DFT results

At the r2SCAN meta-GGA level, the Hf-Pt compound HfPt2 (#63) shows a ρ of 18.32 g cm⁻³, a decomposition energy (negative if stable) of 62 meV per atom, a cohesive energy of 7.02 eV per atom and a density of states at the Fermi energy of 0.56 per eV per atom. According to rev-vdW-DF2, Ca2SeI2 (#166) has a ρ of 4.09 g cm⁻³ and a decomposition energy (negative if stable) of 12 meV per atom. According to r2SCAN meta-GGA, lithium zirconium tungsten oxide (Li2ZrWO6) (#146) has a net spin moment of 0.00 Bohr magnetons per atom. At the r2SCAN meta-GGA level, zinc scandium gallium oxide (ZnScGaO4) (#160) shows a shear modulus of elasticity of 69 GPa and a Young's modulus E of 184 GPa. At the HSE06 hybrid DFT level, lanthanum gallium titanium oxide (La24GaTi7O48) (#8) shows a ρ of 5.84 g cm⁻³ and a decomposition energy (negative if stable) of 92 meV per atom. According to r2SCAN meta-GGA, lanthanum iron gallium carbide (LaFe9Ga4C) (#140) has a maximum atomic magnetic moment μ_max of 2.70 μ_B, a volume magnetization μ0M of 1.18 T, a spin polarization ratio at the Fermi energy (absolute value) of 15 % and a magnetic energy difference ΔE = E_other − EFM (lowest-energy other order) of 24 meV per magnetic atom. At the r2SCAN meta-GGA level, Ho3SbO7 (#63) (remark: 4f moments left out) shows a net spin moment of 0.00 Bohr magnetons per atom. At the r2SCAN meta-GGA level, a (1 1 1) slab of rubidium copper iodide (RbCu2I3) (#62) shows a specific surface energy of 0.14 J m-2. At the r2SCAN+rVV10 level, barium copper bromide (BaCuBr3) (#62) shows a B0 of 28 GPa. According to r2SCAN meta-GGA, the (210) surface of CaMgGe (Pnma) has a specific surface energy of 0.91 J m-2. At the r2SCAN meta-GGA level, Cu2CdGeTe4 (I-42m) shows a ρ of 5.97 g cm⁻³, a decomposition energy (negative if stable) of 12 meV per atom and a cohesive energy of 2.96 eV per atom. When Cu2CdGeTe4 (I-42m) is measured, the density is 6.12 g/cm³ (stannite, 300 K, X-ray). At the r2SCAN+rVV10 level, CuBS2 (#122) shows a calculated electronic band gap of 1.91 eV. Measurements on it find a band gap of 3.61 eV (powder, UV-Vis diffuse reflectance). According to r2SCAN meta-GGA, Ba2NiScPO3 (#129) has a shear modulus of elasticity of 48 GPa and a Young's modulus E of 122 GPa. According to r2SCAN meta-GGA, niobium molybdenum nickel phosphide (NbMo4Ni4P4) (#87) has a shear modulus of elasticity of 101 GPa and a Young's modulus E of 268 GPa. According to r2SCAN meta-GGA, titanium cobalt silicide (TiCoSi) (#189) has a B0 of 182 GPa. At the r2SCAN meta-GGA level, Ag2BeSiO4 (#82) shows a ρ of 5.92 g cm⁻³, a decomposition energy (negative if stable) of 9 meV per atom and a cohesive energy of 5.13 eV per atom. According to derived from HSE06, and from the study of self-trapping (r2SCAN, with the carrier's self-interaction removed), with any spin-orbit correction, GaOF (Pmn21) has a calculated band gap (including any spin-orbit correction) minus the self-trapped hole level depth of 1.89 eV. At the r2SCAN meta-GGA level, La2ThO4Te (#123) shows a calculated lowest direct bandgap of 2.47 eV. According to r2SCAN+rVV10, hemimorphite (Zn4Si2O7(OH)2·H2O) has a ρ of 3.52 g cm⁻³, a decomposition energy (negative if stable) of 17 meV per atom and a cohesive energy of 4.62 eV per atom. Experimentally, it has a density of 3.45 g/cm³ (hemimorphite). At the r2SCAN+U level, lithium tantalum oxide (LiTaO2) (#194) shows a ΔHf of -2.66 eV per atom. At the r2SCAN meta-GGA level, zirconium iron antimonide (Zr5FeSb3) (#193) (spin polarization neglected) shows a ρ of 7.79 g cm⁻³, a cohesive energy of 5.15 eV per atom and a density of states at the Fermi energy of 0.641 per eV per atom. According to r2SCAN meta-GGA, europium cobalt iodide (Eu2Co2I) (#194) has a calculated electronic band gap of 0.00 eV. According to r2SCAN meta-GGA, an interstitial fluorine atom in hafnium silicide (Hf5Si3) (#193) has an E_bind (single F interstitial) of 3.96 eV, an excess volume of the cell with one added F atom over the pristine cell of 2.0 Å³ and a change in total magnetic moment of the cell on adding one F atom of 0.00 μ_B. At the r2SCAN meta-GGA level, scandium rhodium oxide (Sc3RhO) (#63) shows a ρ of 5.24 g cm⁻³, a decomposition energy (negative if stable) of 25 meV per atom, a cohesive energy of 5.77 eV per atom and a density of states at the Fermi energy of 0.81 per eV per atom.